crystal, symmetry, case, theory, remark, result, experiment
PtNiGeSi, Pm, +1% biaxial strain in the (100) plane, PBEsol, -, average volume per atom 14 Å3/atom, -
BaCaNb2O6, "P4/mmm, tetragonal", -, PBE, -, density of electronic states g(E) within roughly 0.2 eV on either side of the Fermi level 0.241 states/eV per atom, -
Sn4GeSe10, P-3m1, -, optB88-vdW, -, average volume per atom 27 Å3/atom, -
NaAg3Li4S4, "P-43m, cubic", -, PBE, -, harmonic mean of the directional hole effective masses 0.485 m0; G_VRH 16.90 GPa; E_Hill 45.24 GPa; c11 73.61 GPa; c12 33.19 GPa, -
Pb3GeSSe7, -, sheet, PBEsol, -, density of electronic states g(E) within roughly 0.2 eV on either side of the Fermi level 0.316 states/eV per atom, -
AgAl, "R-3m, rhombohedral", +0.8% uniaxial strain along [0001], PBE, -, length of lattice vector a 2.959 Å; unit-cell edge length c 13.47 Å; density 6.577 g/cm³; average nearest-neighbor distance 2.821 Å; minimum distance from Ag to its nearest neighbors 2.821 Å; distance from Ag to its farthest first-shell neighbor 2.959 Å, -
CdCoO2, Pmc21, spins ferromagnetic, PBEsol, -, net spin moment 0.8 μB per atom, -
CuScO2, P63/mmc, on the lattice of CuInO2, LDA, -, c33 327.4 GPa; c44 30.62 GPa; νH 0.299; vL (polycrystal) 6.453 km s⁻¹; polycrystalline transverse sound velocity 3.457 km s⁻¹; Debye temperature ΘD from the average sound velocity 485.3 K, -
WMoS3Se, P3m1, +1% biaxial strain in the (0001) plane, GW (G0W0 from PBEsol), -, computed E_gap 1.1 eV, -
zinc silicon nitride, "R3m, rhombohedral", +1.6% biaxial strain in the (0001) plane, PBE+D3(BJ), -, length of lattice vector a 3.108 Å; unit-cell edge length c 15.44 Å; density 4.684 g/cm³; average nearest-neighbor distance 1.790 Å; minimum distance from N to its nearest neighbors 1.656 Å; distance from N to its farthest first-shell neighbor 2.106 Å, -
Ti2ZnSn, "Pmmm, orthorhombic", -, PET-OMat-S (machine-learned potential), -, bulk modulus B0 103 GPa, -
boron nitride, "Fmm2, orthorhombic", -, GW (G0W0 from PBE), -, computed minimum direct band gap 6.236 eV, "BN (hexagonal (layered), P63/mmc): smallest direct gap = 6.42 eV (film, 300 K, photocurrent excitation spectroscopy)"
ordered W0.75Mo0.25O3, "I4mm, tetragonal", -, MACE-MPA-0 (machine-learned potential), -, average volume per atom 14 Å3/atom, -
Hg2ZnTe3, "C2, monoclinic", +1% uniaxial strain along [100], LDA, doubtful, electron band mass 0.23 m0, -
Fe2Co2PtNi, "P4mm, tetragonal", -, PBE, -, length of lattice vector a 2.869 Å; unit-cell edge length c 8.843 Å; density 11.02 g/cm³; average nearest-neighbor distance 2.457 Å; minimum distance from Fe to its nearest neighbors 2.401 Å; distance from Fe to its farthest first-shell neighbor 2.487 Å, -
L12 LaPd3, Pm-3m, -, PBE, -, bulk modulus B0 109 GPa, -